Rb2NaAl6F21 (C2): theory against experiment

Volume: calculated: r²SCAN 13.06 Å³/atom | experiment: 13.17 Å³/atom (diffraction)